Calculated properties

Formula, Symmetry, System, Functional, Remark, Result, expt.
FeBi2RuO6, No. 146, -, GGA-PBEsol, -, volume 12 Å³/atom, -
NbWV2O8, Cmm2, spins ferromagnetic, LDA, -, net moment 0.2 μB/atom, -
lanthanum gallium oxide, No. 12, -, GGA-PBEsol, -, density 5.755 g/cm³; mean distance to the nearest neighbour 2.009 Å; lattice constant a 13.23 Å; lattice constant b 3.835 Å; lattice constant c 5.840 Å; β of the conventional cell 90.75 °, "LaGaO3 (perovskite, Pnma): density = 7.208 g/cm³ (from unit-cell volume)"
Zr3SrBa2O9, No. 164, -, MACE-MPA-0 (machine-learned potential), -, shear modulus (Hill average) 84.46 GPa; Young's modulus (Hill average) 213.7 GPa; elastic constant C11 261.8 GPa; elastic constant C12 91.72 GPa; elastic constant C13 101.9 GPa; elastic constant C33 249.8 GPa, -
ordered W0.5Mo0.5O3, No. 99, (001)-plane biaxial strain: -2.4%, LDA, doubtful: the gap is so narrow that the bands may be crossed or inverted, calculated smallest direct gap 0.103 eV, -
alpha-MgCl2, R-3m, -1.2% biaxial strain in the (0001) plane, MACE-MPA-0+D3(BJ) (machine-learned potential), without LO-TO splitting, top optical phonon 335 cm-1, -
AgCeSb2, No. 129, -, r²SCAN, -, net moment 0.2 μB/atom, "saturation moment per atom = 0.1 μB (tetragonal ZrCuSi2 type, single crystal, 2 K, SQUID magnetometry)"
orthorhombic SiS2, Ibam, +0.8% biaxial strain in the (001) plane, r²SCAN+D4, -, lowest optical phonon at the zone centre (negative if imaginary) 72.79 cm⁻¹; mean electronic relative permittivity 3.800; long-wavelength refractive index (mean over directions) 1.949, -